First-principles data

SnC [P-6m2, No. 187]; r2SCAN; mean atomic volume: 14.4 Å^3/atom
Ca2BiNbO6 [P4/mmm, No. 123]; PBE; mass density: 5.260 g/cm3; average nearest-neighbour interatomic distance: 2.221 Å; a-axis length: 4.237 Å; c: 8.407 Å; average distance from the Ca site to its 12 nearest neighbors: 2.989 Å
InAlSb2 [P-4m2, No. 115], -2.25% biaxial strain in (001), no Poisson relaxation; MACE-MPA-0 (machine-learned potential); lowest zone-center optical phonon frequency (negative if imaginary): 48.98 cm^-1
Cs2S3 [Cmc2_1, No. 36]; HSE06@PBE; calculated energy gap: 2.40 eV
Li2Ni3NbO8 [P6_3mc, No. 186]; PBE (remark: doubtful: the average over energy may be far from the value at the Fermi level itself, and can even change the other way); electronic DOS in a window of about ±0.4 eV centered on the Fermi energy: 0.383 states/eV per atom; spin polarization ratio near the Fermi energy: 87.26 %
rhombohedral LaFeO3 [R-3c, No. 167], under 2 GPa pressure; PBE; reciprocal of the direction-averaged inverse hole effective mass: 0.617 m_e; max. atomic spin moment m_s: 3.893 μB [expt.: LaFeO3 (orthorhombic perovskite, Pnma) at ambient pressure: ordered moment = 4.4 μB (for Fe, neutron diffraction)]
CoNi3Si8 [Pm-3m, No. 221], -0.5% (001) biaxial strain; r2SCAN (remark: doubtful); electronic DOS in a window of about ±0.4 eV centered on the Fermi energy: 0.137 states/eV per atom
InVSe4 [Pmn2_1, No. 31], +1.6% (001) biaxial strain; PBE+D3(BJ); distance from V to its farthest first-shell neighbor: 2.539 Å; strain perpendicular to the (001) plane: -1.435 %
LiAg2Ge [Fm-3m]; PBE (remark: without LO-TO splitting); top zone-centre optical mode: 298 cm^-1
IrNi2Si6 [I4/mmm], at 4.5 GPa; LDA; electronic DOS in a window of about ±0.2 eV centered on the Fermi energy: 0.179 states/eV per atom
VW2NbC4 [Pmm2, No. 25], under 5 GPa pressure; PET-OMat-S (machine-learned potential); mean atomic volume: 10.4 Å^3/atom
Ge5Si7 [Cm, No. 8]; RPBE (remark: doubtful: it includes the strain energy of another functional's geometry); formation energy from the elements: 0.06 eV per atom
GeCrTe3, sheet; HSE06; E_vac − E_VBM: 5.20 eV
TiVO4 [Cmmm, No. 65]; PBE; electronic DOS in a window of about ±0.2 eV centered on the Fermi energy: 0.463 states/eV per atom; spin polarization ratio near the Fermi energy: 99.86 %; max. atomic spin moment m_s: 1.086 μB
Mn4Bi3As [P-6m2, No. 187]; MACE-MPA-0 (machine-learned potential); elastic stiffness constant C44: 42.21 GPa; isotropic Poisson ratio (VRH): 0.305; longitudinal sound speed in the polycrystalline material: 3.278 km/s; transverse wave speed c_T in a polycrystalline solid: 1.737 km/s; elastic Debye temperature θ_D: 207.8 K
LaScAl2O6 [Fm-3m, No. 225]; SevenNet-l3i5 (machine-learned potential); lowest zone-center optical phonon frequency (negative if imaginary): -298.7 cm^-1
BeSiCS, 2D slab; RPBE+D3+SOC; calculated energy gap: 0.43 eV
Ga4Al4N7As [Pm, No. 6], under 3 GPa pressure; PBE; electronic DOS in a window of about ±0.4 eV centered on the Fermi energy: 0.054 states/eV per atom
Mn2Ir3Ni3 [P4mm, No. 99]; r2SCAN; total magnetic moment per atom: 0.96 μ_B/atom
SnGeSe2 [Pmc2_1, No. 26], under uniaxial strain of +2% in the [100] direction; rev-vdW-DF2; strain energy per atom: 1.446 meV per atom; uniaxial stress (+ tensile, − compressive): 0.922 GPa; reciprocal of the direction-averaged inverse hole effective mass: 0.390 m_e
hcp V [P63/mmc]; PET-OMat-S (machine-learned potential); mean atomic volume: 13.9 Å^3/atom [expt.: V (Im-3m): volume = 13.72 Å³/atom (diffraction)]
Ga2SiO5 [Pnma, No. 62], -2% (010) biaxial strain; GFN1-xTB (tight binding); mean atomic volume: 11.8 Å^3/atom
WSSe, 2D slab; HSEsol (remark: doubtful); CBM depth below vacuum: 3.14 eV
VSnO4 [Pnc2, No. 30]; PET-OMat-S (machine-learned potential); lowest zone-center optical phonon frequency (negative if imaginary): -306.1 cm^-1